Simulation summary

Task: estimate the rev-vdW-DF2 result for Ac2SiI2 (space group P-3m1, No. 164).
Answer: formation energy -1.34 eV per atom

Q: What does LDA give for TiTlBr6 (space group R-3, No. 148) (remark: doubtful: it includes the strain energy of another functional's geometry)?
A: The formation energy is -1.20 eV per atom.

Task: estimate the SevenNet-0 (machine-learned potential) result for Fe7Pt (space group P4/mmm, No. 123).
Answer: formation energy -0.11 eV per atom

Task: estimate the PBEsol+SOC result for MnCo5Sb (space group P4/mmm, No. 123).
Answer: density of states within about 0.2 eV of the Fermi level 1.236 states/eV per atom, largest spin moment on one atom 1.409 μB and largest orbital moment on one atom, in size 0.020 μB

Q: What does r²SCAN give for CrAu8 (space group I4/mmm, No. 139)?
A: The net magnetic moment is 0.50 μB per atom.

Task: estimate the PET-OMat-S (machine-learned potential) result for LaSeF (space group P63/mmc) (-1% biaxial strain in the (0001) plane).
Answer: energy relative to the unstrained cell 2.546 meV/atom and mean in-plane stress, positive in tension -1.950 GPa

Task: estimate the HSE06 result for ordered Hf0.8Ti0.2C (space group R-3m, No. 166).
Answer: volume 12.0 Å³ per atom

Task: estimate the AM05+U result for LiCdBN2 (space group I-4m2, No. 119).
Answer: volume 14.8 Å³ per atom

Task: estimate the evGW0@PBEsol result for HfGeN2O (space group Cc, No. 9).
Answer: computed band gap 5.03 eV

Q: What does HSE06 give for HfCr3Al2C2 (space group P3m1, No. 156)?
A: The computed band gap is 0.00 eV.

Task: estimate the MACE-MPA-0 (machine-learned potential) result for TaNbV2C3 (space group R3m).
Answer: bulk modulus 263 GPa

Task: estimate the BEEF-vdW result for AlB2-type chromium diboride (space group P6/mmm, No. 191) (+3% biaxial (0001) strain at constant perpendicular cell length).
Answer: net magnetic moment 0.55 μB per atom

Task: estimate the SevenNet-l3i5 (machine-learned potential) result for YTi2As3 (space group I4/mmm, No. 139).
Answer: lowest optical phonon at the zone centre (negative if imaginary) 33.98 cm⁻¹

Q: What does PBEsol+DMFT give for MgMn2C (space group R3m, No. 160)?
A: The computed band gap is 0.00 eV.

Q: What does HSE06 give for Sc2Hg3Sb4 (space group P-43m) (+3.6% uniaxial strain along [110], other dimensions held)?
A: The computed band gap is 0.79 eV.

Q: What does MACE-MPA-0 (machine-learned potential) give for CrTi2HfN4 (space group R3m, No. 160)?
A: The shear modulus (Hill average) is 128.4 GPa, the Young's modulus (Hill average) is 328.6 GPa, the elastic constant C11 is 419.5 GPa, the elastic constant C12 is 167.3 GPa, the elastic constant C13 is 166.0 GPa and the elastic constant C33 is 396.2 GPa.

Q: What does r²SCAN give for InB4N5 (space group I-4) (remark: without LO-TO splitting)?
A: The highest zone-center phonon frequency is 1016 cm⁻¹.

Task: estimate the Hartree-Fock result for NiGeO3 (space group R32, No. 155) (R32-type order, 88% pairs of dissimilar atoms) (remark: not the ground state; doubtful: it includes the strain energy of another functional's geometry).
Answer: energy relative to the R-3 order with 25% unlike pairs 120.8 meV/atom

Task: estimate the PBEsol result for Fe4IrPd3 (space group P4/mmm).
Answer: formation energy -0.02 eV per atom

Q: What does PBEsol give for Pt2Pd2Ni5 (space group C2/m, No. 12)?
A: The lattice constant a is 10.95 Å, the lattice constant b is 3.721 Å, the lattice constant c is 5.809 Å, the density is 13.27 g/cm³, the mean distance to the nearest neighbour is 2.510 Å and the β of the conventional cell is 108.5 °.

Task: estimate the PET-OMat-S (machine-learned potential) result for Nb3SnC (space group Cmcm, No. 63).
Answer: formation energy -0.38 eV per atom

Q: What does r2SCAN+D3(BJ) give for C6H8N10O10 (space group P-1, No. 2) (+1.6% (010) biaxial strain)?
A: The volume is 10.0 Å³ per atom.
In the lab, unstrained C6H8N10O10 (P-1) shows a volume of 10.11 Å³/atom (173 K, diffraction).

Q: What does PBEsol give for FeCu4Ni4 (space group I4/mmm, No. 139)?
A: The formation energy is 0.04 eV per atom.

Task: estimate the r²SCAN result for orthorhombic-I zirconium dioxide (space group Pbca, No. 61) (-0.8% (001) biaxial strain).
Answer: hole mass (harmonic mean over directions) 2.154 m_e, energy relative to the unstrained cell 1.960 meV/atom and mean in-plane stress, positive in tension -3.136 GPa